Simulation summary

PBEsol run on ruthenium(IV) oxide [P4_2/mnm, tetragonal], under +1% of biaxial strain in the (001) plane finished: a = 4.511 Å, length of lattice vector c = 3.071 Å; vs observed: unstrained RuO2 (C4 (rutile) type, P42/mnm): a = 4.52, c = 3.12 Å
PBE run on Ti2Pd3(001) slab [Cmcm, orthorhombic], 9.3 Å film finished: γ_surf = 1.50 J/m²
PBEsol run on Zr4Co7Si6 [Im-3m, cubic] finished: DOS within ~0.4 eV of EF = 0.533 states/eV per atom
LDA run on Ti2CS [P63/mmc], neutral Ti vacancy, 32-atom cell, from the pure elements (remark: doubtful: it includes the strain energy of another functional's geometry) finished: E_form = 5.34 eV
rigid-ion Morse (force field) run on ordered Sn0.5Ge0.5O2(110) slab [I4_1md, tetragonal], 9.4 Å film finished: γ_surf = 1.96 J/m²
PBEsol run on Sr2PbO4-type cadmium stannate finished: a = 5.589 Å, b = 9.953 Å, length of lattice vector c = 3.207 Å; vs observed: a = 5.546, b = 9.888, c = 3.193 Å (diffraction, on the paper's own axes)
PBEsol run on Sn3Se2Te [P-3m1], neutral Sn-on-Te antisite, 24-atom cell, from the pure elements finished: E_form = 1.38 eV
LDA run on BaTeO3 [P21/m], (001) surface, 20.3 Å film finished: E_vac − E_CBM = 2.64 eV
PBEsol run on CuZnO2, (110) film, about 8 Å thick ({110} on the underlying tetragonal axes), with Pb for the outermost Cu finished: maximum atom-resolved spin moment = 0.449 μB
PBEsol run on HfZr2Ti2N5 [R-3m, rhombohedral], N-site C (next to 6 Ti), 20% C finished: a = 3.132 Å, length of lattice vector c = 38.38 Å, ⟨d⟩ from the doped site to its 6 NNs = 2.161 Å, change in average atomic volume = 1.324 %
PBE run on Mo2C [Pbcn] finished: heat of formation = -0.19 eV per atom; vs observed: formation enthalpy = -52.3 kJ/mol (orthorhombic, 298 K)
HSE06@PBE run on calcium nitride chloride(11-20) slab [P-3m1, trigonal], 3.6 Å film finished: computed direct gap Eg,dir = 1.762 eV